DFT results

* magnesium orthotellurate (Pna2₁, #33): r²SCAN average volume per atom 11 Å3/atom
* Ta₃Ni₄Pt₂ (Immm, #71): r²SCAN average volume per atom 14 Å3/atom
* Y₃Ru₂In (Cmcm, #63): rev-vdW-DF2 average volume per atom 21 Å3/atom
* Li₂CuGeS₄ (I-42m, #121): r²SCAN average volume per atom 19 Å3/atom
* BaRu₂As₂ (Fddd, #70): r²SCAN average volume per atom 21 Å3/atom
* Zr₃Re₅Co (R-3, #148): r²SCAN average volume per atom 17 Å3/atom
* Sc₂ZnSbI (R-3m, #166): r²SCAN average volume per atom 26 Å3/atom
* Cu₁₆CdZn₇Si₇PoTe₃₂ (Cm, #8): HSEsol average volume per atom 27 Å3/atom
* Ag5Fe4Ga3Se12 (I-4): r²SCAN average volume per atom 24 Å3/atom
* Cu₄Te₂SI (I-42m, #121): r²SCAN average volume per atom 23 Å3/atom
* TaPd₆Al (P6₃/mmc, #194): r²SCAN average volume per atom 15 Å3/atom
* yttrium disilicide (P6/mmm, #191): DFT-LDA average volume per atom 18 Å3/atom; vs expt.: volume = 17.71 Å³/atom (diffraction)
* LaBN₂ (R-3c, #167): r2SCAN+rVV10 average volume per atom 13 Å3/atom; vs expt.: LaBN2 (P-1): volume = 12.64 Å³/atom (diffraction)
* MnGeO₄ (I4₁md, #109): r2SCAN+rVV10 average volume per atom 9 Å3/atom
* TiNb₇N₁₂ (Pmm2, #25): r²SCAN average volume per atom 10 Å3/atom
* potassium metastannate (Pnma, #62): r²SCAN average volume per atom 17 Å3/atom; vs expt.: volume = 17.66 Å³/atom (diffraction)